DFT results

Compound; Space group; System; Functional; Remark; Result; lab value
PO2; Im-3, cubic; -; LDA; -; computed band gap 3.36 eV; -
BaCu4As2; Cmmm, orthorhombic; -; PBEsol; -; "N(E) within ~0.2 eV of EF 0.381 states/eV per atom; modulus of rigidity (Hill average) 29.76 GPa; VRH-averaged elastic modulus E 78.46 GPa; Hill-averaged Poisson ratio 0.318; longitudinal sound speed in the polycrystalline material 3.926 km s⁻¹; isotropic aggregate VS 2.027 km s⁻¹"; -
CoC2N2S2; C2/m, monoclinic; -; MVS; -; net magnetic moment μ 0.43 μ_B/atom; -
GaAl4N5; R3m, rhombohedral; pressure: 4 GPa; r2SCAN; -; relative volume change -1.832 %; -
tantalum(V) oxide (Ta2O5); Cmmm, orthorhombic; (001) biaxial strain, ε = +2%; LDA; -; mean atomic volume 14.0 Å^3/atom; unstrained Ta2O5 (Pmmm): volume = 12.73 Å³/atom (diffraction)
LiNi2Si; Fm-3m, cubic; -; PBEsol; -; electron-phonon resistivity at 300 K 6.0 μΩ cm; -
AlB4N5; I-4, tetragonal; (001)-plane biaxial strain: +4.5%, cell clamped out of plane; HSE06; -; computed smallest valence-to-conduction band gap at the same k-point 6.370 eV; -
Cs2Y2CaMgSe6; Amm2; -; HSE06; -; computed smallest valence-to-conduction band gap at the same k-point 3.450 eV; -
CaInGe; P63/mmc, hexagonal; -; HISS; without LO-TO splitting; highest optical phonon frequency at Γ 231 cm⁻¹; -
Nb3As; Pm-3n, cubic; -; HSE06; -; E_f -0.51 eV per atom; -
SiSn; Imm2, orthorhombic; under uniaxial strain of -3% in the [001] direction; r2SCAN; -; "longest Si bond length in the first coordination shell 2.607 Å; average lateral strain 0.801 %"; -
In4GaN2Sb3; R3m, rhombohedral; -; PET-OMat-S (machine-learned potential); -; "elastic tensor component C44 14.76 GPa; Hill-averaged Poisson ratio 0.365; theoretical Vickers hardness (Hv, empirical model) 2.117 GPa; longitudinal sound speed in the polycrystalline material 3.346 km s⁻¹; isotropic aggregate VS 1.544 km s⁻¹; θD from the mean sound velocity 174.7 K"; -
cadmium diphosphide (CdP2); Pna21, orthorhombic; under uniaxial strain of -1.5% in the [010] direction; PET-OMat-S+D3(BJ) (machine-learned potential); -; "strain energy 0.852 meV/atom; uniaxial tensile stress (negative in compression) -0.788 GPa"; -
caesium nitrate (CsNO3); Pmmn, orthorhombic; -; HSE06; -; "lattice parameter along the a axis 5.822 Å; b 6.201 Å; length of lattice vector c 5.118 Å; theoretical density 3.504 g/cm^3; mean nearest-neighbor separation 1.639 Å"; CsNO3 (P31): density = 3.69 g/cm³ (298 K)
NaCaAlH6; F-43m, cubic; -; PBEsol; -; "hole conductivity effective mass (directional harmonic mean) 0.484 m₀; modulus of rigidity (Hill average) 29.49 GPa; VRH-averaged elastic modulus E 71.19 GPa; elastic tensor component C11 76.97 GPa; elastic tensor component C12 22.22 GPa"; -
MnFe2; Cmcm; -2.4% biaxial strain in the (100) plane; PET-OMat-S (machine-learned potential); without LO-TO splitting; highest optical phonon frequency at Γ 332 cm⁻¹; -